Computed values

| compound | symmetry | case | method | remark | result | expt. |
|---|---|---|---|---|---|---|
| cubic Mg2Ge | - | - | DFT (r2SCAN) | - | cell volume per atom 21.4 Å³/atom | - |
| Cs4KF5 | I4 | - | DFT (r2SCAN) | - | lowest Γ-point phonon frequency excluding acoustic modes (imaginary reported as negative) 18.14 1/cm; direction-averaged optical dielectric constant 2.231; orientationally averaged refractive index in the long-wavelength limit 1.494; birefringence (n_e − n_o) 0.001 | - |
| Al2PAs | P3m1 | at 0.5 GPa | DD-PBE0 | - | theoretical minimum vertical band gap 2.623 eV | - |
| cubic FeMoV2 | Fm-3m | - | DFT (PBEsol) | - | electronic DOS in a window of about ±0.2 eV centered on the Fermi energy 0.547 states/eV per atom; modulus of rigidity (Hill average) 118.3 GPa; VRH-averaged elastic modulus E 306.5 GPa; c11 477.8 GPa; c12 134.8 GPa; c44 91.96 GPa | - |
| monoclinic Hg2CdMg3Te6 | C2/m | - | DFT (PBEsol) | - | theoretical minimum vertical band gap 0.963 eV | - |
| orthorhombic Ge2N2O | Imm2 | (001) plane strained biaxially by -0.8% | hybrid DFT (HSE06) | - | theoretical minimum vertical band gap 4.789 eV | - |
| monoclinic CdAu2SiSe2Te2 | C2 | - | DFT (PBEsol) | - | transverse sound velocity v_t of the polycrystalline aggregate 1.267 km/s; Θ_D (elastic) 142.8 K | - |
| trigonal AlGaIn2Sb4 | P3m1 | - | DFT (PBEsol) | - | electronic DOS in a window of about ±0.2 eV centered on the Fermi energy 0.033 states/eV per atom; modulus of rigidity (Hill average) 23.79 GPa; VRH-averaged elastic modulus E 61.04 GPa; c11 80.43 GPa; c12 33.21 GPa; c13 24.23 GPa | - |
| monoclinic In5P4Sb | Cm | +3% axial strain in the [100] direction | DFT (r2SCAN) | - | cell volume per atom 27.9 Å³/atom | - |
| SnSe2 | I4/mcm | - | optB88-vdW | - | lowest Γ-point phonon frequency excluding acoustic modes (imaginary reported as negative) -47.49 1/cm | - |
| monoclinic Ag2K6IBr3 | C2 | - | hybrid DFT (HSE06) | without LO-TO splitting | highest optical phonon frequency at Γ 126 1/cm | - |
| 1T-VSe2 | P-3m1 | +1% uniaxial strain along [0001] | HSE06+D3(BJ) | - | theoretical bandgap 0.00 eV | - |
| Fr2ScInI6 | Fm-3m | - | r2SCAN+D3(BJ)-ATM | - | theoretical bandgap 1.97 eV | - |
| Ba2CuO2F2 | I4/mmm | - | SevenNet-l3i5 (machine-learned potential) | - | lowest Γ-point phonon frequency excluding acoustic modes (imaginary reported as negative) 81.66 1/cm | - |
| tetragonal NbTaN | P4/nmm | - | DFT (PBEsol) | - | cell volume per atom 12.9 Å³/atom | - |
| hexagonal Mg3BN3 | P63/mmc | (0001) plane strained biaxially by -1% | hybrid DFT (HSE06) | - | lattice parameter along the a axis 3.495 Å; unit-cell parameter c 16.10 Å; D_calc 2.452 g/cc; average nearest-neighbor distance 1.733 Å; d_min(B–first shell) 1.336 Å; maximum first-shell bond length around boron 1.336 Å | Mg3BN3 (hexagonal, Mg3BN3(I), low-pressure phase, P63/mmc): density 2.4 g/cm³ (calculated from lattice parameters); unstrained Mg3BN3 (P63/mmc): a = 3.545, c = 16.035 Å (diffraction) |